First-principles data

Crystal	Symmetry	Case	observed	Functional	Remark	Theoretical bandgap [eV]
sodium copper sulfide Na$_{2}$Cu$_{4}$S$_{3}$	P$\bar{3}$1m	-	-	r2SCAN+rVV10	-	0.00
lithium vanadium fluoride LiV$_{2}$F$_{7}$	C2/c	-	-	r2SCAN+rVV10	-	0.79
Na$_{2}$(N$_{3}$)F	R$\bar{3}$m	-	-	hybrid DFT (HSE06)	-	5.44
ThSnF6	P3	-	-	DD-r2SCANH with spin-orbit coupling	-	7.63
Sr3Er4O9	R3	-	-	hybrid DFT (HSE06)	4f levels left out	5.19
TlSbS$_{2}$	C2/c	-	TlSbS2 (P-1): band gap 1.56 eV (300 K, indirect, reflectivity)	hybrid DFT (HSE06)	-	1.30
pyrite-type SiN$_{2}$	-	-	-	hybrid DFT (HSE06)	-	6.73
francium zirconium arsenide Fr$_{2}$ZrAs$_{2}$	Pn$\bar{3}$m	-	-	hybrid DFT (HSE06)	-	0.69
silver indium fluoride AgInF$_{4}$	C2/c	-	-	hybrid DFT (HSE06)	-	2.96
strontium copper oxide SrCu$_{2}$O$_{2}$	I4$_{1}$/amd	-	band gap 3.3 eV (tetragonal, direct)	DD-r2SCANH with spin-orbit coupling	-	3.53
Pb$_{2}$OF$_{2}$	P4$_{2}$/mcm	-	-	hybrid DFT (HSE06)	-	3.84
Rh2O3(II)-type Fe$_{2}$O$_{3}$	-	-	Fe2O3 (hematite (corundum type), R-3c): band gap 2.0 eV (literature experiment)	hybrid DFT (HSE06)	-	3.07
Mg$_{2}$H(BH$_{4}$)$_{3}$	C2	-	-	an optimally tuned hybrid	-	9.92
Ba6PbGe2	P-62m	-	-	hybrid DFT (HSE06)	-	0.00
Be$_{2}$BCN	P6$_{3}$/mmc	-	-	hybrid DFT (HSE06)	-	2.20
cesium sodium lithium fluoride Cs$_{2}$NaLiF$_{4}$	Amm2	-	-	r2SCAN0	-	9.06
Bi3InSn2Se8	C2/m	-	-	hybrid DFT (HSE06)	-	0.64
Rb2CuInCl6	Cc	no spin	-	HSEsol	-	2.58
ZrNI	P21/c	-	-	hybrid DFT (HSE06)	-	2.48
K$_{2}$SbF$_{5}$	Cmcm	-	-	hybrid DFT (HSE06)	-	6.08
cotunnite-type CaF$_{2}$	-	-	CaF2 (Fm-3m): band gap 12.0 eV (approximate value)	hybrid DFT (HSE06)	-	9.83
Ag2Mn3Te4	I-42m	-	-	r2SCAN+rVV10	-	1.47
barium scandium oxide BaSc$_{2}$O$_{4}$	P2$_{1}$/m	-	-	DFT (PBE)	-	3.58
barium silver telluride BaAg$_{2}$Te$_{2}$	I4/mmm	-	-	HSEsol	-	1.28
MgAl2Se4	P3m1	-	-	HSEsol	-	1.20
CsC2N3	P1	-	-	hybrid DFT (HSE06)	-	3.39
cesium rubidium strontium fluoride CsRbSr$_{2}$F$_{6}$	R3	-	-	hybrid DFT (HSE06)	-	7.91
potassium calcium scandium sulfide K$_{2}$CaSc$_{2}$S$_{5}$	R3m	-	-	hybrid DFT (HSE06)	-	1.68
wurtzite InP	P6$_{3}$mc	-	InP (P63mc): band gap 1.42 eV (nanostructure, 300 K, photoluminescence)	hybrid DFT (HSE06)	-	1.44
CsRb$_{2}$ScTa$_{2}$O$_{8}$	P$\bar{3}$m1	-	-	hybrid DFT (HSE06)	-	5.94
KAsTe$_{2}$	C2/c	-	-	hybrid DFT (HSE06)	-	1.52
Cs3Ag2AuSb2	C2/m	-	-	DFT (r2SCAN)	-	1.50